Calculated properties

compound & symmetry & case & lab value & method & volume [Å³/atom] \\
\hline
ZrPo & #194 & uniaxial strain ∥ [1$\bar{1}$00]: +1.5% & unstrained ZrPo (P63/mmc): volume = 24.30 Å³/atom (diffraction) & LDA & 25.1 \\
Zr$_3$Ge$_4$ & #63 & - & - & r²SCAN & 18.8 \\
NiTa$_3$W$_2$ & #8 & - & - & MACE-MPA-0 (machine-learned potential) & 16.4 \\
SiP$_4$Se$_7$ & #164 & - & - & rVV10 & 21.8 \\
NaAgGa2Te4 & I-42m & - & - & PBEsol & 31.5 \\
LuY$_3$C$_3$ & #9 & - & - & PBEsol & 16.4 \\
Mo$_8$Nb$_2$Ta & #12 & - & - & PBEsol & 15.9 \\
AlGaZn$_2$La & #44 & -0.5% biaxial strain parallel to (001) & - & MACE-MPA-0 (machine-learned potential) & 20.0 \\
CSe$_2$ & #136 & external pressure of 3 GPa & - & rVV10 & 24.0 \\
SnIrTe$_4$ & #10 & - & - & HSE06+D3(BJ) & 25.4 \\
Ir3AgCu2 & P3m1 & +0.5% biaxial strain in the (10-10) plane & - & MACE-MPA-0 (machine-learned potential) & 14.3 \\
C$_4$OS$_5$ & #7 & external pressure of 8 GPa & C4OS5 (Pc) at ambient pressure: volume = 18.66 Å³/atom (294 K, diffraction) & r2SCAN+D4 & 13.9 \\
Ga$_{10}$N$_8$AsP & #21 & - & - & r²SCAN & 13.1 \\
Sr2GeO4 & P21/c & - & - & rigid-ion Morse (force field) & 15.5 \\
W$_4$Zn$_3$MgS$_{16}$ & #5 & - & - & PBEsol & 20.8 \\
Be$_2$PN$_3$ & #36 & - & - & PET-OMat-S (machine-learned potential) & 7.9 \\